DFT results

| Formula | Symmetry | Case | Theory | Remark | Mean atomic volume [Å3/atom] | experiment |
|---|---|---|---|---|---|---|
| orthorhombic GaCuRhCa₂ | No. 44 | external pressure of 1.5 GPa | DFT-PBEsol | - | 19.6 | - |
| moganite (silica) | No. 15 | -1.5% (100) biaxial strain | BKS (force field) | - | 11.9 | unstrained SiO2 (C2/c): volume 12.67 Å³/atom (298 K, diffraction) |
| orthorhombic Mg₂BaSe₂S | No. 44 | - | DFT-r2SCAN | - | 25.3 | - |
| tetragonal CuAgZr₄ | No. 123 | - | EAM (force field) | doubtful: it relaxed to a cell whose proportions differ from the given one's by over 8% | 19.9 | - |
| cubic ordered Hf₀.₇₅Ti₀.₂₅O₂ | No. 215 | - | PET-OMAD-S (machine-learned potential) | - | 10.5 | - |
| MgVO3 | Cmcm | +1.6% biaxial strain in the (100) plane | PET-OMat-S (machine-learned potential) | - | 14.9 | unstrained MgVO3 (Cmmm): volume 13.88 Å³/atom (diffraction) |
| PbCd2ZnSe4 | Pm | -1.2% biaxial strain in the (001) plane | DFT-HSE06 | - | 28.5 | - |
| monoclinic Pd₈Pt₂NbTa | No. 12 | uniaxial [100] strain of +4.5% | DFT-r2SCAN | - | 15.5 | - |
| 3R-molybdenum disulphide | - | uniaxial [112̄0] strain of -1.5% | GFN1-xTB (tight binding) | doubtful: it relaxed to a cell whose proportions differ from the given one's by over 8% | 17.6 | unstrained MoS2 (R3m): volume 17.68 Å³/atom (diffraction) |
| orthorhombic WTa | No. 65 | - | DFT (LDA) | - | 16.2 | - |
| orthorhombic Zn₃Rh₆NbHf₂ | No. 71 | uniaxial [010] strain of -2.25% | DFT-r2SCAN | - | 14.9 | - |
| MgAuZn2 | I-4m2 | - | PET-OMat-S (machine-learned potential) | - | 16.5 | - |
| GaBP2 | R3m | - | MACE-MPA-0 (machine-learned potential) | - | 15.8 | - |
| rhombohedral ZnNa₂GeCl₆ | No. 146 | - | vdW-DF3-opt1 | - | 24.9 | - |
| orthorhombic HRhS₂ | No. 31 | -2% (010) biaxial strain | BEEF-vdW | - | 17.1 | - |
| fergusonite lanthanum niobate | - | +2.4% (001) biaxial strain | PET-OMAD-S (machine-learned potential) | - | 14.3 | unstrained LaNbO4 (C2/c): volume 13.95 Å³/atom (diffraction) |
| rhombohedral Cu₂PdLa | No. 160 | - | WC | - | 18.7 | - |
| rhombohedral SrBaSeTe | No. 160 | - | SCAN | - | 37.0 | - |
| rhombohedral V₂TaC₂ | No. 166 | - | vdW-DF3-opt1 | - | 11.0 | - |
| orthorhombic InPt₂CdBa | No. 22 | - | DFT-HSE06 | - | 24.1 | - |
| monoclinic MgCa₂AsClI₂ | No. 6 | - | DFT-r2SCAN | - | 37.0 | - |
| LaSi2Ge3 | Imm2 | - | DFT-PBEsol | - | 19.6 | - |
| CdHg3S3Te | R3m | - | vdW-DF3-opt1 | - | 27.9 | - |
| trigonal Sn₆O | No. 162 | - | GFN1-xTB (tight binding) | - | 18.1 | - |
| tetragonal Al₂AgLiS₄ | No. 121 | - | LAK | - | 20.9 | - |
| wurtzite BP | P63mc | +3% uniaxial strain along [11-20] | PET-OMat-S+D3(BJ) (machine-learned potential) | - | 11.7 | unstrained BP (F-43m): volume 11.77 Å³/atom (diffraction) |
| tetragonal ordered MgSe₀.₄Te₀.₆ | No. 119 | uniaxial [001] strain of +0.8% | SevenNet-0 (machine-learned potential) | - | 31.3 | - |
| CaHfN2 | R-3m | - | DFT (LDA) | - | 15.3 | - |
| orthorhombic chlorine (Cl) | No. 64 | external pressure of 8 GPa | r2SCAN+D3(BJ) | - | 19.6 | Cl (Cmce) at ambient pressure: volume 27.53 Å³/atom (22 K, diffraction) |
| AgIn2AsS2 | I-4m2 | - | DFT-PBEsol | - | 25.3 | - |
| cubic Zr₃HfC | No. 221 | - | DFT (LDA) | - | 18.5 | - |
| hexagonal magnesium boron nitride (Mg₃BN₃) | No. 194 | -1% (0001) biaxial strain | DFT-r2SCAN | - | 12.1 | unstrained Mg3BN3 (P63/mmc): volume 12.46 Å³/atom (diffraction) |